Computed values

According to r²SCAN+D3(BJ), a 2D sheet of BiSbSeTe2 (Pm) (N = 2 layers) (remark: doubtful) has an ionization energy of 4.92 eV.

According to r2SCAN, zinc-blende OZn has a volume of 11.9 Å³ per atom. Experimentally, OZn (P63mc) has a volume of 11.80 Å³/atom (diffraction).

At the revPBE+D3(BJ) level, S-site Te (site 4 of 7) in S7SeSn4 (P1) (1 of 14 replaced) shows a theoretical widest gap near the Fermi level of 0.784 eV and a theoretical gap between filled and empty levels of 0.784 eV.

At the PBE+D3(BJ) level, a 2D sheet of BiSb3Se2Te4 (Cm) (1L) shows an electron affinity of 4.29 eV.

According to PBE+D3(BJ), a 2D sheet of AsGaP2 (Cm) (1L) has a cleavage energy of 0.81 J/m².

According to PBEsol, Mg-site Li in Mg2Sc (P63/mmc) (1 of 16 replaced) has a density of states within about 0.4 eV of the Fermi level of 1.063 states/eV per atom.

According to PBEsol, a 2D sheet of SSeSn2 has an ionization energy of 4.32 eV.

At the LAK level, Cr2Te3 (R-3) shows a magnetic moment of 1.21 μB per atom. As measured, Cr2Te3 (P-31c) has a net moment of 0.8 μB/atom (from magnetisation measurements).